Simulation summary

| crystal | space group | case | experiment | theory | remark | magnetization M [Bohr magnetons per atom] |
|---|---|---|---|---|---|---|
| TiNbO$_{4}$ | I-4m2 | - | - | DFT (PBE) | - | 0.11 |
| CrSb | P6$_{3}$/mmc | pressure: 7.5 GPa | - | DFT (LDA) | - | 1.10 |
| MnVO$_{2}$S$_{2}$ | Pm | pressure: 8 GPa | - | DFT (PBEsol) | - | 0.37 |
| MnGa$_{4}$ | Im-3m | - | - | PBE+rVV10L | - | 0.00 |
| MnAuSb | P4/nmm | - | - | DFT (LDA) | not the ground state | 0.85 |
| EuSrAsI | R3m | +2.25% shear strain between [1-100] and [0001] | - | DFT (PBEsol) | - | 1.75 |
| VZrS$_{2}$Se$_{2}$ | P-3m1 | (0001) in-plane biaxial strain of +1.5% | - | PBE+D3(BJ) | - | 0.19 |
| MnPtP | P-62m | - | - | DFT (PBE) | - | 1.05 |
| KMnP3O9 | P-6c2 | - | - | PBE+U | - | 0.00 |
| Mn3PbSO8 | Fdd2 | - | - | PBE+U | - | 0.00 |
| TiVP2 | Imm2 | +2.4% biaxial strain in the (010) plane, other dimensions held | - | DFT (PBEsol) | doubtful: the smearing may have much effect on the result | 0.00 |
| IrRhCo$_{2}$ | Cm | +1% uniaxial deformation along [010] | - | WC | - | 0.62 |
| Mn$_{6}$Hg$_{2}$CN | P4/mmm | - | - | DFT (LDA) | - | 1.70 |
| MnFeB2 | P21/m | +1% biaxial strain in the (001) plane | unstrained MnFeB2 (alloy, Pnma): saturation moment per atom 0.6816 μB (magnetometry) | LAK | - | 1.11 |
| C14 ScFe2 | P63/mmc | -2% biaxial strain in the (10-10) plane | unstrained ScFe2 (P63/mmc): net moment 0.967 μB/atom (at 4.2 K, by magnetometry) | DFT (PBEsol) | - | 0.74 |
| Ag$_{2}$MnO$_{3}$ | Cmc2$_{1}$ | - | - | PBE+U | - | 0.50 |
| ZnFePBr | - | sheet | - | DFT (PBE) | not the ground state | 0.71 |
| K$_{2}$NiO$_{2}$ | I4/mmm | (001) in-plane biaxial strain of -1.2% | - | DFT (PBEsol) | - | 0.40 |
| tetragonal MoO$_{2}$ | - | - | - | DFT (r2SCAN) | - | 0.67 |
| CdCoO$_{2}$ | R-3m | (11-20) in-plane biaxial strain of -3.6% | - | DFT (r2SCAN) | - | 0.75 |
| Fe$_{2}$PdMn | P3m1 | (0001) in-plane biaxial strain of +1% | - | DFT (PBEsol) | not the ground state; doubtful | 0.50 |
| Mo4FeCoB4 | P4/m | -2% biaxial strain in the (110) plane | - | PW91 | - | 0.19 |
| CuCdZn$_{2}$O$_{4}$ | Pm | - | - | DFT (PBEsol) | - | 0.11 |
| Bi$_{3}$VNbO$_{9}$ | P2$_{1}$ | - | - | DFT (r2SCAN) | - | 0.07 |